Calculated properties

Calculations on calcite-type MnCO3 with revTPSS yield an elastic constant C33 of 114 GPa, an elastic constant C44 of 38.5 GPa and an elastic constant C66 of 56.8 GPa. As measured, it has a C33 of 133 GPa (Brillouin scattering), a C44 of 44.5 GPa (Brillouin scattering) and a C66 of 66 GPa (Brillouin scattering).
With RPBE, we obtain for PbO (P4/nmm, tetragonal) (remark: it relaxed far from the starting structure) a volume of 32.7 Å³/atom. Experimentally, it has a volume of 19.64 Å³/atom (2 K, diffraction).
With r²SCAN+D3, we obtain for perovskite RbMnF3 a lattice constant a of 4.221 Å. In experiments on it, a = 4.25 Å.
Calculations on Be (P63/mmc, hexagonal) with MS2 (remark: without LO-TO splitting) yield a highest zone-center phonon frequency of 690 cm-1.
Calculations on zinc-blende AlP (F-43m, cubic) with HSEsol yield a computed band gap of 2.17 eV. Experiment gives AlP (F-43m) a band gap of 2.42 eV (298 K).
With r²SCAN+rVV10, we obtain for LaIn3 (Pm-3m, cubic) a formation energy of -0.60 eV/atom. In experiments on LaIn3 (Pm-3m), the formation enthalpy is -209 kJ/mol (AuCu3 type, 298 K, calorimetry).
Calculations on layered LiCoO2 (R-3m) with r²SCAN0 yield a volume of 7.8 Å³/atom. As measured, it has a volume of 8.06 Å³/atom (diffraction).
Calculations on cotunnite-type BaI2 with vdW-DF-cx yield a formation energy of -1.87 eV/atom. When it is measured, the formation enthalpy is -602 kJ/mol (298 K).
With DFT (LDA), we obtain for TbFeO3 (Pnma, orthorhombic) (remark: 4f moments left out) a spin moment of Fe of 0.80 μB. Measurements on it find an ordered moment of 4.8 μB (for Fe, 97 K).
With QSGW, we obtain for Rb3Sb2Br9 (P-3m1, trigonal) (structure from r2SCAN with the rVV10 vdW correction) a computed least direct gap of 3.72 eV. In the lab, Rb3Sb2Br9 (P-3m1) shows an optical gap of 2.48 eV (at an unstated temperature).
Calculations on K2CrO4 (Pnma) with HSEsol yield a volume of 16.2 Å³/atom. Measurements on K2CrO4 (Pnma) find a volume of 16.84 Å³/atom (diffraction).
Calculations on Re4Si7 (Cm, monoclinic) with optB86b-vdW yield a lattice constant a of 23.228 Å, a lattice constant b of 3.153 Å, a lattice constant c of 8.323 Å and a cell angle β of 92.83 degrees.